Calculated properties

| formula | symmetry | system | functional | remark | result | experiment |
|---|---|---|---|---|---|---|
| litharge (PbO) | - | - | rev-vdW-DF2 | doubtful | lattice constant c 5.039 Å | c = 5.023 Å (300 K, diffraction) |
| CoCl2 | I-42d | In substituting for Co, 1 in 10 | DFT-PBE | - | lattice constant a 5.888 Å; lattice constant c 10.10 Å; mean distance from the doped site to its 4 nearest neighbours 2.498 Å; change in volume per atom 4.958 % | - |
| GeSnO4(001) slab | P21/c | 10.3 Å slab | HSE06@PBE | - | ionization energy 8.62 eV | - |
| LuRbOS | R3m | I_S center, sublattice concentration 1/7 | DFT-PBE | - | lattice constant a 3.705 Å; mean distance from the doped site to its 3 nearest neighbours 3.046 Å | - |
| face-centered cubic Ba(111) slab | - | 3.6 Å slab | DFT-r2SCAN | - | mean distance to the nearest neighbour 4.562 Å; distance between the film's outermost nuclei 0.000 Å; shortest distance between two atoms 4.562 Å | - |
| WSSe | P-3m1 | atomically thin sheet, thickness 1 layer | optB88-vdW | doubtful | ionization energy 6.01 eV | - |
| TaWAs4 | Cm | - | DFT-PBE | - | lattice constant a 9.315 Å; lattice constant b 3.386 Å; lattice constant c 7.782 Å | - |
| SiGe(11-20) slab | P-3m1 | H-passivated thin film, t = 7.9 Å | DFT-PBE | - | electron affinity 3.34 eV | - |
| GeSb2Se2Te2 | R3m | - | rev-vdW-DF2 | doubtful: the gap is so narrow that the bands may be crossed or inverted | calculated smallest direct gap 0.107 eV | - |
| CuPt-ordered AlGaAs2(11-20) slab | R3m | 8.1 Å slab | HSE06@PBE | - | ionization energy 5.52 eV | - |
| wurtzite InAs | P63mc | - | DFT-PBEsol | - | volume 28.2 Å³/atom | InAs (F-43m): volume = 27.79 Å³/atom (diffraction) |
| fct PtCo | - | - | DFT-PBE | - | net magnetic moment 1.13 μB/atom | net moment = 1.2 μB/atom |
| orthorhombic SnSe | Pnma | atomically thin sheet, thickness 1 layer | rev-vdW-DF2 | - | mean distance to the nearest neighbour 2.725 Å; height between the outermost atoms 2.805 Å; lattice constant a 4.264 Å; lattice constant b 4.368 Å | - |
| InSb | - | film, in (100) orientation,, film thickness ~12 Å | DFT (LDA) | - | work function 4.63 eV | - |
| Hg3CdI3Br5 | Pmm2 | - | DFT (LDA) | doubtful | hole mass (harmonic mean over directions) 0.553 m_e | - |
| SnHfO4(110) slab | I41md | 9.6 Å slab | DFT-PBE | doubtful: it includes the strain energy of another functional's geometry | surface energy 1.15 J/m2 | - |
| ZrHfS2Se2 | Pm | H_i[0] center, 24-atom cell, μ_i = μ_i(pure element) | PET-OMAD-S+D3(BJ) (machine-learned potential) | - | formation energy 0.43 eV | - |
| BaGeO3(001) slab | P212121 | 12.8 Å slab | LAK | - | electron affinity 1.39 eV | - |
| BaNiS2 | P4/nmm | - | DFT-PBEsol | - | density of states within about 0.2 eV of the Fermi level 0.462 states/eV per atom | - |
| BeLaSbO | P4/nmm | Be_Sb[0] center, calculated in a cell of 32 atoms | DFT-PBE | doubtful | net spin moment of the cell 0.185 μB; largest spin moment on one atom 0.031 μB | - |
| In2TeSe | R3m | atomically thin sheet, thickness 1 layer | PBE+D3(BJ) | doubtful | ionization energy 5.59 eV | - |
| wulfenite (PbMoO4) | I41/a | - | HSE06@PBE | - | calculated band gap 3.81 eV | - |
| Cd4Se3S | Pm-3m | In_Cd center (next to 6 Se), with 25% indium | DFT-r2SCAN | - | lattice constant a 5.668 Å; mean distance from the doped site to its 6 nearest neighbours 2.834 Å; change in volume per atom 1.668 % | - |
| Ti2HfC3 | P-3m1 | Zr_Hf center, sublattice concentration 1/4 | DFT-r2SCAN | - | density of states within about 0.4 eV of the Fermi level 0.133 states/eV per atom | - |
| PdPtGeSi | Pmn21 | - | MACE-MPA-0 (machine-learned potential) | - | shear modulus (Hill average) 50.39 GPa; Young's modulus (Hill average) 135.3 GPa | - |
| Zn3Si2GeN6 | P31m | Ga substituting for Si, 1 in 6 | DFT-PBE | doubtful | net spin moment of the cell 0.006 μB; largest spin moment on one atom 0.001 μB | - |
| WHfN2 | P-6m2 | - | MACE-MPA-0 (machine-learned potential) | - | bulk modulus 190 GPa | - |
| C49-TiSi2(001) slab | - | 8.9 Å slab | DFT-PBEsol | - | mean distance to the nearest neighbour 2.469 Å; distance between the film's outermost nuclei 7.355 Å; shortest distance between two atoms 2.372 Å | - |
| AgLiNa6S4 | P-1 | V_S[0] center (next to 1 Ag), calculated in a cell of 24 atoms | DFT-PBEsol | - | largest shift of a host atom 0.385 Å | - |
| InTlP2(11-20) slab | R3m | 8.5 Å slab | SevenNet-l3i5 (machine-learned potential) | - | surface energy 0.43 J/m2 | - |
| NaK3Te2 | P-4m2 | - | HSEsol | - | calculated band gap 2.73 eV | - |
| Nb3WS7Se | P3m1 | W_Nb[0] center (site 3 of 3), 36-atom cell, μ_i = μ_i(pure element) | PBE+D3(BJ) | - | formation energy 0.65 eV | - |